Task: estimate the HSE06 result for tetragonal SnHfS$_4$ (space group I$\bar{4}$).
Answer: computed band gap 2.5 eV

Task: estimate the HSE06 result for Na2AgF3 (space group Immm).
Answer: computed band gap 3.3 eV

Task: estimate the GW (G₀W₀@HSE06) result for cubic BaZrO3 (space group Pm-3m).
Answer: computed band gap 5.2 eV
In experiments on BaZrO3 (Pm-3m), the band gap is 5.3 eV (cubic perovskite).

Q: What does vdW-DF-cx give for tetragonal AuLa$_2$CaSr (space group P4/mmm) (lattice parameters set to SrCaLa$_2$Rh values)?
A: The computed band gap is 0.0 eV.

Task: estimate the GGA-PBEsol result for hexagonal AlNi$_2$Y (space group P6$_3$/mmc).
Answer: computed band gap 0.0 eV

Task: estimate the DD-PBE0 result for M'-YTaO4 (space group P2/c) (-1.5% biaxial strain in the (010) plane, other dimensions held).
Answer: computed band gap 6.2 eV
In experiments on YTaO4 (P2/c), the optical gap is 5.1 eV (at an unstated temperature, from absorption and luminescence, on a powder).

Task: estimate the optB86b-vdW result for rhombohedral Au$_3$Nb (space group R$\bar{3}$m).
Answer: computed band gap 0.0 eV

Task: estimate the evGW0@r²SCAN result for RbTlPdF3Br (space group Pm) (-1% biaxial strain in the (001) plane).
Answer: computed band gap 4.6 eV

Task: estimate the LDA result for monoclinic yttrium niobate.
Answer: computed band gap 3.3 eV
In experiments on it, the band gap is 4.1 eV (powder, absorption edge and luminescence excitation).

Q: What does evGW0@PBEsol give for orthorhombic LaScO3 (space group Pnma)?
A: The computed band gap is 7.2 eV.
As measured, it has a band gap of 6.0 eV (onset of optical conductivity).

Task: estimate the optB86b-vdW result for trigonal CdMgS$_2$ (space group P3m1) (under uniaxial strain of -2% in the [1$\bar{1}$00] direction).
Answer: computed band gap 1.9 eV

Q: What does mBJ give for tetragonal BiCa$_2$NaO (space group P4/mmm)?
A: The computed band gap is 1.2 eV.

Q: What does HSE06 give for Sn3InN (space group Pm-3m)?
A: The computed band gap is 0.0 eV.

Q: What does HISS give for Cd2MgZn3S6 (space group P1)?
A: The computed band gap is 3.5 eV.

Q: What does HSE06 give for trigonal magnesium antimonate (MgSb$_2$O$_6$) (space group P$\bar{3}$1m)?
A: The computed band gap is 4.4 eV.
Measurements on MgSb2O6 (P42/mnm) find an optical gap of 4.3 eV (powder, optical).

Q: What does GGA-PBEsol give for rhombohedral NaKO$_6$At$_2$ (space group R3) (remark: doubtful: two programs disagree under PBEsol)?
A: The computed band gap is 1.0 eV.

Task: estimate the BLYP result for LaAuAlSi2 (space group I4mm).
Answer: computed band gap 0.0 eV

Q: What does TM give for trigonal Nb$_5$TaS$_6$ (space group P$\bar{3}$1m) ((0001) biaxial strain, ε = +3%)?
A: The computed band gap is 0.0 eV.

Q: What does r²SCAN0+SOC give for monoclinic Ti$_3$HfN$_4$Br$_4$ (space group Pm)?
A: The computed band gap is 2.5 eV.

Task: estimate the LDA result for Al5N2P2Sb (space group R3m) (+0.75% uniaxial strain along [11-20]).
Answer: computed band gap 0.0 eV

Q: What does GW (G₀W₀@HSE06) give for rhombohedral SnSi$_3$ (space group R3m) ((0001) biaxial strain, ε = +0.8%)?
A: The computed band gap is 0.9 eV.

Q: What does HSE06 give for Na7BiO6 (space group R3)?
A: The computed band gap is 2.8 eV.

Q: What does r²SCAN give for ZrRu2Si2 (space group I4/mmm) (on the lattice of ZrNi2Si2)?
A: The computed band gap is 0.0 eV.

Q: What does optB88-vdW give for rhombohedral IGZO (InGaZnO$_4$) (space group R3m) (-4.5% axial strain along [11$\bar{2}$0] at fixed cross-section)?
A: The computed band gap is 1.1 eV.
In the lab, unstrained InGaZnO4 (R-3m) shows a band gap of 3.27 eV (powder, optical gap).

Task: estimate the AK13 result for tetragonal Ca$_3$SrS$_4$ (space group P4/mmm).
Answer: computed band gap 4.0 eV

Q: What does HSEsol give for orthorhombic Cu$_2$Ni$_3$Ge (space group Cmmm)?
A: The computed band gap is 0.0 eV.

Task: estimate the v2-sregTM result for cristobalite-type PNO (space group I2$_1$2$_1$2$_1$) ((010) biaxial strain, ε = -3%).
Answer: computed band gap 5.2 eV

Task: estimate the HSE06 result for AgRhS2 (space group R-3m).
Answer: computed band gap 1.7 eV

Q: What does LC-ωPBE+SOC give for rhombohedral PbCaAg$_2$Br$_6$ (space group R3) (remark: doubtful: the step to a band edge, which was taken from another method's bands, may not hold here)?
A: The computed band gap is 8.1 eV.

Q: What does HSE06 give for Na2CuBi (space group Cmcm)?
A: The computed band gap is 1.0 eV.

Q: What does HISS give for hawleyite (cadmium sulphide)?
A: The computed band gap is 2.6 eV.
Experiment gives CdS (F-43m) a band gap of 2.4 eV (sphalerite).

Task: estimate the r²SCAN+rVV10 result for tetragonal In$_2$Zn$_2$CoPdTi$_2$ (space group P$\bar{4}$m2).
Answer: computed band gap 0.0 eV